{"formula": "K3B6O10Cl", "sg": "R3m", "xc": "HSEsol", "lattice constant a [Å]": 10.004, "lattice constant c [Å]": 8.852, "experiment": "a = 10.062, c = 8.836 Å (X-ray diffraction)"}
{"formula": "AlB2-type TaB2", "sg": "P6/mmm", "xc": "r²SCAN+rVV10", "lattice constant a [Å]": 3.087, "lattice constant c [Å]": 3.298, "experiment": "a = 3.098, c = 3.24 Å (diffraction)"}
{"formula": "HgIn2Te4", "sg": "I-42m, #121", "xc": "optB88-vdW", "lattice constant a [Å]": 6.283, "lattice constant c [Å]": 12.778, "experiment": "a = 6.186, c = 12.37 Å (defect stannite)"}
{"formula": "triclinic cupric tungstate", "xc": "HSEsol", "lattice constant a [Å]": 4.696, "lattice constant b [Å]": 4.834, "lattice constant c [Å]": 5.830, "cell angle α [degrees]": 87.84, "cell angle β [degrees]": 81.99, "cell angle γ [degrees]": 87.02, "experiment": "a = 4.709, b = 5.845, c = 4.884 Å (triclinic cuproscheelite, powder x-ray diffraction, on the paper's own axes)"}
{"formula": "sodium iridate", "sg": "C2/m, #12", "xc": "B3LYP", "lattice constant a [Å]": 5.510, "lattice constant b [Å]": 9.496, "lattice constant c [Å]": 5.628, "cell angle β [degrees]": 109.44, "experiment": "a = 5.43, b = 9.4, c = 5.61 Å (single crystal, single-crystal XRD, on the paper's own axes)"}
{"formula": "frohbergite (iron ditelluride)", "xc": "MS2", "lattice constant a [Å]": 5.194, "lattice constant b [Å]": 6.201, "lattice constant c [Å]": 3.864, "experiment": "a = 5.26 Å (ε, oP6, on the paper's own axes)"}
{"formula": "La4FeSb2Se10", "sg": "Pbcm, #57", "xc": "BLYP", "lattice constant a [Å]": 16.210, "lattice constant b [Å]": 8.280, "lattice constant c [Å]": 14.117, "experiment": "a = 15.596, b = 7.869, c = 13.96 Å (293 K, diffraction, on the paper's own axes)"}
{"formula": "trilead tetraoxide", "sg": "P4_2/mbc, #135", "xc": "revTPSS", "lattice constant a [Å]": 8.898, "lattice constant c [Å]": 6.696, "experiment": "a = 8.815, c = 6.565 Å (minium)"}
{"formula": "gallium mononitride", "xc": "HSE06", "lattice constant a [Å]": 3.189, "lattice constant c [Å]": 5.183, "experiment": "a = 3.189, c = 5.182 Å (hexagonal, 300 K)"}
{"formula": "lacunar spinel GaNb4S8", "xc": "PBE+D3", "lattice constant a [Å]": 9.923, "experiment": "a = 10.02 Å (X-ray diffraction)"}
{"formula": "Cs2HgSe2", "sg": "Pbam, #55", "xc": "AM05", "lattice constant a [Å]": 8.351, "lattice constant b [Å]": 10.515, "lattice constant c [Å]": 4.812, "experiment": "a = 8.185, b = 10.33, c = 4.711 Å (100 K, diffraction, on the paper's own axes)"}
{"formula": "hexagonal dipalladium silicide", "xc": "r²SCAN+rVV10", "lattice constant a [Å]": 6.450, "lattice constant c [Å]": 3.490, "experiment": "a = 6.49, c = 3.45 Å (C22 type)"}
{"formula": "titanium(III) nitride", "xc": "vdW-DF2", "lattice constant a [Å]": 4.325, "experiment": "a = 4.238 Å (diffraction)"}
{"formula": "palmierite-type tristrontium phosphate", "xc": "optB86b-vdW", "lattice constant a [Å]": 5.389, "lattice constant c [Å]": 19.831, "experiment": "a = 5.39, c = 19.785 Å (diffraction)"}
{"formula": "antifluorite sodium monosulfide", "xc": "vdW-DF-cx", "lattice constant a [Å]": 6.565, "experiment": "a = 6.53 Å (fluorite, X-ray diffraction)"}
{"formula": "NaIn(TeO3)2", "sg": "Pbca, #61", "xc": "HSE06+D3", "lattice constant a [Å]": 8.147, "lattice constant b [Å]": 13.458, "lattice constant c [Å]": 10.574, "experiment": "a = 8.265, b = 13.568, c = 10.673 Å (298 K, diffraction, on the paper's own axes)"}
{"formula": "Bi2CdS4", "sg": "C2/m, #12", "xc": "HSEsol", "lattice constant a [Å]": 12.988, "lattice constant b [Å]": 3.946, "lattice constant c [Å]": 14.640, "cell angle β [degrees]": 115.67, "experiment": "a = 13.12, b = 3.986, c = 14.623 Å (single crystal, 296.2 K, single-crystal X-ray diffraction, on the paper's own axes)"}
{"formula": "osmium digermanide", "sg": "C2/m, #12", "xc": "optB88-vdW", "lattice constant a [Å]": 9.096, "lattice constant b [Å]": 3.150, "lattice constant c [Å]": 7.766, "cell angle β [degrees]": 119.24}
{"formula": "EuAuSb", "sg": "P6_3/mmc, #194", "xc": "PBE", "lattice constant a [Å]": 4.741, "lattice constant c [Å]": 8.361, "experiment": "a = 4.669, c = 8.486 Å"}
{"formula": "indium mononitride", "xc": "revPBE+D3", "lattice constant a [Å]": 3.553, "lattice constant c [Å]": 5.744, "experiment": "a = 3.53 Å (300 K)"}
{"formula": "zinc-blende HgSe", "sg": "F-43m", "xc": "vdW-DF-cx", "lattice constant a [Å]": 6.165, "experiment": "a = 6.07 Å (zinc blende, 300 K)"}
{"formula": "BaNd2ZnO5", "sg": "I4/mcm, #140", "xc": "HSE06", "lattice constant a [Å]": 6.762, "lattice constant c [Å]": 11.558, "experiment": "a = 6.76, c = 11.546 Å (tetragonal, x-ray powder Rietveld refinement)"}
{"formula": "nickel(II) niobate", "sg": "Pbcn, #60", "xc": "PBE+U", "lattice constant a [Å]": 14.239, "lattice constant b [Å]": 5.786, "lattice constant c [Å]": 5.068, "experiment": "a = 14.022, b = 5.675, c = 5.015 Å (diffraction, on the paper's own axes)"}
{"formula": "rock-salt rubidium fluoride", "sg": "Fm-3m, #225", "xc": "r²SCAN+D3", "lattice constant a [Å]": 5.603, "experiment": "a = 5.64 Å (cF8)"}
{"formula": "Zr2InC MAX phase", "sg": "P6_3/mmc, #194", "xc": "vdW-DF2", "lattice constant a [Å]": 3.438, "lattice constant c [Å]": 15.336, "experiment": "a = 3.349 Å (powder, X-ray diffraction)"}
{"formula": "AlB2-type MnB2", "sg": "P6/mmm", "xc": "PBE", "lattice constant a [Å]": 2.998, "lattice constant c [Å]": 2.950, "experiment": "a = 3.009, c = 3.037 Å (hexagonal)"}
{"formula": "rock-salt lanthanum monoantimonide", "sg": "Fm-3m, #225", "xc": "rVV10", "lattice constant a [Å]": 6.591, "experiment": "a = 6.488 Å (NaCl type)"}
{"formula": "L12 Zr3Al", "xc": "LAK", "lattice constant a [Å]": 4.453, "experiment": "a = 4.373 Å (L1_2)"}
{"formula": "SnP2S6", "sg": "R3, #146", "xc": "r²SCAN+rVV10", "lattice constant a [Å]": 6.017, "lattice constant c [Å]": 19.484, "experiment": "a = 5.999, c = 19.424 Å (layered rhombohedral R3, hexagonal setting)"}
{"formula": "corundum-type Mg4Ta2O9", "xc": "LDA", "lattice constant a [Å]": 5.104, "lattice constant c [Å]": 13.863, "experiment": "a = 5.161, c = 14.043 Å"}
{"formula": "wittichenite (BiCu3S3)", "xc": "PBE", "lattice constant a [Å]": 6.899, "lattice constant b [Å]": 7.733, "lattice constant c [Å]": 10.402, "experiment": "a = 6.706 Å (300 K, powder XRD, on the paper's own axes)"}
{"formula": "chromous fluoride", "sg": "P2_1/c, #14", "xc": "PBE+U", "lattice constant a [Å]": 3.652, "lattice constant b [Å]": 4.758, "lattice constant c [Å]": 5.605, "cell angle β [degrees]": 121.13, "experiment": "a = 3.513, b = 4.713, c = 5.565 Å (293 K, powder XRD, on the paper's own axes)"}